{"compound": "orthorhombic CaHf(PO4)2", "space_group": "Pnma, No. 62", "method": "DFT-HSE06", "volume per atom [Å³ per atom]": 12.8}
{"compound": "trigonal LaInTi2Sb2O12", "space_group": "P312, No. 149", "method": "DFT-r2SCAN", "volume per atom [Å³ per atom]": 12.6}
{"compound": "tetragonal Ba3MoO6", "space_group": "P4/m, No. 83", "system": "spin-unpolarized", "method": "r²SCANh", "volume per atom [Å³ per atom]": 16.6}
{"compound": "rhombohedral Sb7Te", "space_group": "R3m, No. 160", "method": "r²SCAN+rVV10", "volume per atom [Å³ per atom]": 30.5}
{"compound": "KBa5SiAsO2", "space_group": "Pmc21", "method": "r²SCAN+rVV10", "volume per atom [Å³ per atom]": 29.5}
{"compound": "K3AgSe", "space_group": "Pnma", "method": "r²SCAN+rVV10", "volume per atom [Å³ per atom]": 41.9}
{"compound": "monoclinic BaVO2(AsO4)", "space_group": "P21/c, No. 14", "method": "DFT-r2SCAN", "volume per atom [Å³ per atom]": 14.5}
{"compound": "monoclinic MgAs2O6", "space_group": "C2/c, No. 15", "method": "DFT-r2SCAN", "volume per atom [Å³ per atom]": 12.8}
{"compound": "Hf2PbN", "space_group": "P63/mmc", "method": "DFT-r2SCAN", "volume per atom [Å³ per atom]": 17.2}
{"compound": "trigonal Lu2O2Se (lutetium oxyselenide)", "space_group": "P-3m1, No. 164", "method": "r²SCAN+rVV10", "volume per atom [Å³ per atom]": 16.0}
{"compound": "orthorhombic LaAcO2Te", "space_group": "Cmcm, No. 63", "method": "DFT-HSE06", "volume per atom [Å³ per atom]": 28.2}
{"compound": "monoclinic Ir8Ge7B", "space_group": "Pm, No. 6", "method": "DFT-r2SCAN", "volume per atom [Å³ per atom]": 14.9}
{"compound": "orthorhombic NbFeGa2", "space_group": "Pbam, No. 55", "method": "DFT-r2SCAN", "volume per atom [Å³ per atom]": 14.8}
{"compound": "monoclinic BaNbF6", "space_group": "C2/m, No. 12", "method": "DFT-r2SCAN", "volume per atom [Å³ per atom]": 15.2}
{"compound": "Ti4Hg2AlN2", "space_group": "R3m", "method": "DFT-r2SCAN", "volume per atom [Å³ per atom]": 14.4}
{"compound": "BaNb2O6", "space_group": "Pbam", "method": "DFT-r2SCAN", "volume per atom [Å³ per atom]": 13.9, "experimental value": "BaNb2O6 (P21/c): volume 13.86 Å³/atom (diffraction)"}
{"compound": "tetragonal TiO(SO4) (titanyl sulfate)", "space_group": "P4/n, No. 85", "method": "r²SCAN+U", "volume per atom [Å³ per atom]": 11.3, "experimental value": "TiO(SO4) (Pnma): volume 12.95 Å³/atom (298 K, diffraction)"}
{"compound": "triclinic Hg2OCl2", "space_group": "P-1, No. 2", "method": "r²SCAN+D4", "volume per atom [Å³ per atom]": 23.3}
{"compound": "monoclinic CaY4AgAlBi", "space_group": "P21/m, No. 11", "method": "DFT-r2SCAN", "volume per atom [Å³ per atom]": 28.9}
{"compound": "tetragonal Ba2Y2Sc6Zn2In2O3", "space_group": "I4/mmm, No. 139", "method": "DFT-r2SCAN", "volume per atom [Å³ per atom]": 22.1}
{"compound": "tetragonal CsSr5N10", "space_group": "P4/mmm, No. 123", "method": "DFT-PBEsol", "volume per atom [Å³ per atom]": 17.2}
{"compound": "orthorhombic Pt3In2", "space_group": "Pnma, No. 62", "method": "DFT-r2SCAN", "volume per atom [Å³ per atom]": 18.4}
{"compound": "CaHf2Ti2N5", "space_group": "C2/m", "method": "DFT-r2SCAN", "volume per atom [Å³ per atom]": 11.2}
{"compound": "cubic Zr2SiN4", "space_group": "Fd-3m, No. 227", "method": "r²SCANh", "volume per atom [Å³ per atom]": 11.7}